When B11 ZrAg in P4/nmm (+3.6% uniaxial strain along [110], other dimensions held) is calculated with DFT (PBEsol), the mean nearest-neighbour (NN) spacing is 2.879 Å, the shortest Zr–neighbor distance in the first coordination shell is 2.900 Å and the maximum distance from Zr to its first-shell neighbors is 3.509 Å.

When rhombohedral vanadium diboride in R-3m (with the lattice vectors of MoB2) is calculated with DFT (PBEsol), the mean nearest-neighbour (NN) spacing is 1.919 Å and the mean bond length between the V site and its 10 nearest neighbours is 2.329 Å.

When hexagonal Ga2Y in P6/mmm is calculated with DFT (PBEsol) (remark: doubtful), the mean nearest-neighbour (NN) spacing is 2.649 Å, the lattice parameter c is 4.042 Å and the mean bond length between the Ga site and its 3 nearest neighbours is 2.403 Å. Measurements on it find a = 4.211, c = 4.112 Å (diffraction).

When wurtzite ZnS in P63mc (-3% biaxial strain in the (11-20) plane, other dimensions held) is calculated with DFT (PBEsol), the mean nearest-neighbour (NN) spacing is 2.269 Å, the shortest Zn–neighbor distance in the first coordination shell is 2.269 Å and the maximum distance from Zn to its first-shell neighbors is 2.274 Å.

We ran DFT (PBEsol) on trigonal ordered AlP0.5As0.5 in P3m1 ((0001) biaxial strain, ε∥ = +3.6%, ε⊥ = 0) and found that its mean nearest-neighbour (NN) spacing is 2.442 Å, its shortest P–neighbor distance in the first coordination shell is 2.405 Å and its maximum distance from P to its first-shell neighbors is 2.461 Å.

When Ta3HfC4 in Pm-3m (on the lattice of Ta3TiC4) is calculated with DFT (PBEsol), the mean nearest-neighbour (NN) spacing is 2.204 Å and the mean bond length between the Hf site and its 6 nearest neighbours is 2.204 Å.

We ran DFT (PBEsol) on w-BN in P63mc (+1.5% shear strain between [11-20] and [0001]) and found that its mean nearest-neighbour (NN) spacing is 1.555 Å, its shortest B–neighbor distance in the first coordination shell is 1.555 Å and its maximum distance from B to its first-shell neighbors is 1.575 Å.

We ran DFT (PBEsol) on rhombohedral AISe in R-3m (with the lattice vectors of NaInSe2) and found that its mean nearest-neighbour (NN) spacing is 2.861 Å and its mean bond length between the Ag site and its 6 nearest neighbours is 2.922 Å.

We ran DFT (PBEsol) on trigonal NbTiB in P3m1 (with the lattice vectors of TiNbC) and found that its mean nearest-neighbour (NN) spacing is 2.184 Å and its mean bond length between the B site and its 6 nearest neighbours is 2.185 Å.

We ran DFT (PBEsol) on tetragonal Cd2SrSi2 in I4/mmm (with the lattice vectors of SrCd2Ge2) and found that its mean nearest-neighbour (NN) spacing is 2.779 Å and its mean bond length between the Si site and its 5 nearest neighbours is 2.733 Å.

When hexagonal beryllium in P6_3/mmc ((10-10) biaxial strain, ε∥ = +1.5%, ε⊥ = 0) is calculated with DFT (PBEsol), the mean nearest-neighbour (NN) spacing is 2.233 Å, the shortest Be–neighbor distance in the first coordination shell is 2.233 Å and the maximum distance from Be to its first-shell neighbors is 2.287 Å.

When orthorhombic Ta3Ti in Cmmm (with the lattice vectors of TiMo3) is calculated with DFT (PBEsol), the mean nearest-neighbour (NN) spacing is 2.673 Å and the mean bond length between the Ta site and its 8 nearest neighbours is 2.719 Å.

We ran DFT (PBEsol) on TaVC2 in R3m (on the lattice of TaSiC2) and found that its mean nearest-neighbour (NN) spacing is 1.963 Å and its mean bond length between the V site and its 4 nearest neighbours is 1.932 Å.

We ran DFT (PBEsol) on NiBi in P63/mmc (on the lattice of NiSb) and found that its mean nearest-neighbour (NN) spacing is 2.564 Å and its mean bond length between the Bi site and its 6 nearest neighbours is 2.592 Å.

When trigonal Pb2BaAs2 in P-3m1 (with the lattice vectors of BaCd2As2) is calculated with DFT (PBEsol), the mean nearest-neighbour (NN) spacing is 2.897 Å and the mean bond length between the Pb site and its 4 nearest neighbours is 2.963 Å.

When orthorhombic Sn2CuAg in Pmm2 (with the lattice vectors of AgCuAl2) is calculated with DFT (PBEsol), the mean nearest-neighbour (NN) spacing is 2.654 Å and the mean bond length between the Sn site and its 12 nearest neighbours is 2.758 Å.

When cubic ruthenium monoaluminide in P2_13 (with the lattice vectors of PtAl) is calculated with DFT (PBEsol), the mean nearest-neighbour (NN) spacing is 2.480 Å and the mean bond length between the Ru site and its 7 nearest neighbours is 2.611 Å.

We ran DFT (PBEsol) on bcc molybdenum (+1.5% shear deformation between [001] and [110]) and found that its mean nearest-neighbour (NN) spacing is 2.691 Å, its shortest Mo–neighbor distance in the first coordination shell is 2.691 Å and its maximum distance from Mo to its first-shell neighbors is 2.729 Å.

We ran DFT (PBEsol) on MgAgBi in F-43m (on the lattice of MgAgSb) and found that its mean nearest-neighbour (NN) spacing is 2.802 Å and its mean bond length between the Bi site and its 4 nearest neighbours is 2.802 Å.

When CaNi2P2 in I4/mmm (on the lattice of YNi2P2) is calculated with DFT (PBEsol), the mean nearest-neighbour (NN) spacing is 2.387 Å and the mean bond length between the Ca site and its 16 nearest neighbours is 2.977 Å.

When trigonal VTaCN in P3m1 (with the lattice vectors of TaNbCN) is calculated with DFT (PBEsol), the mean nearest-neighbour (NN) spacing is 2.042 Å and the mean bond length between the V site and its 4 nearest neighbours is 2.025 Å.

We ran DFT (PBEsol) on ScCu2Al in Fm-3m (on the lattice of ScCu2Ga) and found that its mean nearest-neighbour (NN) spacing is 2.642 Å and its mean bond length between the Al site and its 8 nearest neighbours is 2.642 Å.

When tetragonal NbVHfN3 in I4mm (with the lattice vectors of HfTiNbN3) is calculated with r2SCAN meta-GGA, the mean nearest-neighbour (NN) spacing is 2.115 Å and the mean bond length between the V site and its 6 nearest neighbours is 2.218 Å.

We ran DFT (PBEsol) on MgCdS2 in P3m1 (on the lattice of MgCdSe2) and found that its mean nearest-neighbour (NN) spacing is 2.591 Å and its mean bond length between the S site and its 4 nearest neighbours is 2.605 Å.

When trigonal Sn3Se2Te in P-3m1 (with the lattice vectors of Pb3Se2Te) is calculated with DFT (PBEsol), the mean nearest-neighbour (NN) spacing is 3.085 Å and the mean bond length between the Sn site and its 6 nearest neighbours is 3.109 Å.

When trigonal ZnCdSSe in P3m1 (with the lattice vectors of HgZnSSe) is calculated with DFT (PBEsol), the mean nearest-neighbour (NN) spacing is 2.453 Å and the mean bond length between the Cd site and its 4 nearest neighbours is 2.572 Å.

We ran DFT (PBEsol) on white tin (elemental tin) ((001) biaxial strain, ε∥ = +2%, ε⊥ = 0) and found that its mean nearest-neighbour (NN) spacing is 3.076 Å, its shortest Sn–neighbor distance in the first coordination shell is 3.076 Å and its maximum distance from Sn to its first-shell neighbors is 3.162 Å.

When 2H-stannic sulfide ((0001) biaxial strain, ε∥ = -1.5%, ε⊥ = 0) is calculated with PBE+D3(BJ), the mean nearest-neighbour (NN) spacing is 2.566 Å, the shortest Sn–neighbor distance in the first coordination shell is 2.566 Å and the maximum distance from Sn to its first-shell neighbors is 2.566 Å.

When LuPtSb in F-43m (on the lattice of LuNiSb) is calculated with DFT (PBEsol), the mean nearest-neighbour (NN) spacing is 2.678 Å and the mean bond length between the Pt site and its 8 nearest neighbours is 2.678 Å.

When tetragonal Al3PAs2 in I-4m2 (with the lattice vectors of Al3PSb2) is calculated with DFT (PBEsol), the mean nearest-neighbour (NN) spacing is 2.559 Å and the mean bond length between the As site and its 4 nearest neighbours is 2.588 Å.

When tetragonal ordered In0.5Al0.5Sb in P-4m2 (with the lattice vectors of GaAlSb2) is calculated with DFT (PBEsol), the mean nearest-neighbour (NN) spacing is 2.631 Å and the mean bond length between the In site and its 4 nearest neighbours is 2.721 Å.

We ran DFT (PBEsol) on zinc-blende gallium monoarsenide (uniaxial [110] strain of +2.4%, laterally clamped) and found that its mean nearest-neighbour (NN) spacing is 2.463 Å, its shortest As–neighbor distance in the first coordination shell is 2.463 Å and its maximum distance from As to its first-shell neighbors is 2.482 Å.